Calculated properties

1. Br1 H3 Si1 [Cmc21], at 3 GPa: r²SCAN calculated energy band gap 4.84 eV
2. Ta3Mo5 [Cmmm]: HSE06 calculated energy band gap 0.00 eV
3. Ba1 Cu2 O2 [I41/amd], shear strain of +6.75% between the [001] and [100] directions: PBEsol calculated energy band gap 1.18 eV
4. Au1 P2 Y1 [I-4m2], keeping the YNiP2 lattice: r2SCAN+rVV10 calculated energy band gap 0.00 eV
5. ScAg5Si [P4/mmm], on the lattice of ScPt5Si: HSE06 calculated energy band gap 0.00 eV
6. anatase TiO2: HSE06 calculated energy band gap 3.62 eV [experimental value: band gap = 3.14 eV (anatase, powder, single-beam photoacoustic spectroscopy)]
7. Cu1 Hf1 N2 [I41/amd]: HSE06 calculated energy band gap 0.00 eV
8. Ga1 S1 [Pnnm], uniaxially strained by +1% along [100]: HSE06 calculated energy band gap 2.59 eV [experimental value: unstrained Ga1 S1 (P63/mmc): band gap = 2.5 eV]
9. tetragonal perovskite KNbO3, uniaxially strained by -3% along [001]: DD-RSH-CAM calculated energy band gap 3.85 eV
10. Mg2Hg2SeTe3 [P3m1]: HSE06 calculated energy band gap 0.53 eV
11. Cs2 Li1 Na1 Se2 [P-4m2]: r2SCAN+D3(BJ) calculated energy band gap 2.88 eV
12. Heusler TaRu2Al [Fm-3m]: HSE12s (remark: doubtful) calculated energy band gap 0.46 eV